With PBE+D3, we obtain for Na3OI (Pm-3m) a calculated bandgap of 2.11 eV. Calculations on Li4TiO4 (Cmcm) with DFT-HSE06 yield a calculated bandgap of 6.44 eV. Calculations on TlGaF4 (I-4m2) with GW (G0W0 from PBE) yield a calculated bandgap of 6.28 eV. Calculations on SnGeO4 (Cmmm) (+4.5% uniaxial strain along [100], other dimensions held) with LAK yield a calculated bandgap of 1.50 eV. Calculations on Na5InGe2 (P21/m) (+0.8% uniaxial strain along [100]) with DFT-PBEsol yield a calculated bandgap of 0.00 eV. Measurements on GaAlO3 (alloy, R-3c) find a band gap of 6.45 eV (film, XPS energy-loss onset). With DFT-PBEsol, we obtain for monoclinic GaAlO3 (Cm) (ε_biax = +1.5% in the (001) plane) a calculated bandgap of 3.03 eV. With GW (G0W0 from PBE), we obtain for ScGaN2 (P3m1) a calculated bandgap of 3.10 eV. In the lab, ZrO2 (phase not stated) shows a band gap of 5.8 eV. With HSE06@PBE, we obtain for ZrO2 (Pca21) a calculated bandgap of 5.82 eV.